Simulation summary

Task: estimate the r2SCAN result for W9TlAs2 (P4/mmm).
Answer: mean surface energy of the equilibrium shape 0.42 J/m², share of the equilibrium shape on its main form of face 86 %, flatness of the equilibrium shape 12.78, elongation of the equilibrium shape 1 and sphericity of the equilibrium shape 0.39

Task: estimate the LDA result for BaTi4O3N3 (I4/mmm) (compare: mixture).
Answer: volume in LDA 11.13 Å³ per atom and formation energy in LDA -2.693 eV per atom

Q: What does r2SCAN give for Y2AgSiAs (R3m)?
A: The net moment is 0.00 μB per atom.

Task: estimate the HSE06 result for RbZn3RhSe5 (R3m).
Answer: theoretical band gap 2.07 eV

Task: estimate the r2SCAN with the RPA's correction result for a neutral Ti vacancy (V_Ti) in delta-TiN.
Answer: energy of a vacancy of the least electronegative element with the RPA's correction 3.36 eV

Q: What does r2SCAN+D4 give for H2BPO5 (P1)?
A: The volume is 9.6 Å³ per atom.

Task: estimate the r2SCAN+rVV10 result for a (11-20)-oriented surface of Ca2MgCdAs2Te (R3m).
Answer: surface energy 0.90 J/m²

Task: estimate the r2SCAN result for Rb2Ir3Ge2As (Cmcm).
Answer: bulk modulus 48 GPa

Q: What does PBEsol give for V2AsSe (P21/m)?
A: The shear modulus is 77 GPa and the Young's modulus is 195 GPa.

Q: What does r2SCAN give for PrGeBO5 (P31)?
A: The energy of formation is -2.73 eV per atom.

Q: What does LDA give for Ni5SiBi (Cmcm)?
A: The shear modulus is 43 GPa and the Young's modulus is 111 GPa.

In the lab, MoP (P-6m2) shows a bulk modulus of 213 GPa (WC-type hexagonal, powder, 300 K, high-pressure synchrotron XRD).
Q: What does r2SCAN give for MoP (P-6m2)?
A: The bulk modulus is 230 GPa.

Task: estimate the r2SCAN result for a (10-1)-oriented surface of Na6Cu7O14 (C2/m).
Answer: surface energy 0.29 J/m²

Task: estimate the r2SCAN result for FeCoB8 (P2/m).
Answer: energy of formation -0.06 eV per atom

Task: estimate the r2SCAN result for Ca2IrPd7Al2 (Pmmm).
Answer: bulk modulus 126 GPa

Q: What does r2SCAN give for a (131)-oriented surface of Rb7Ce4GdS12 (P2/m)?
A: The work function is 3.58 eV.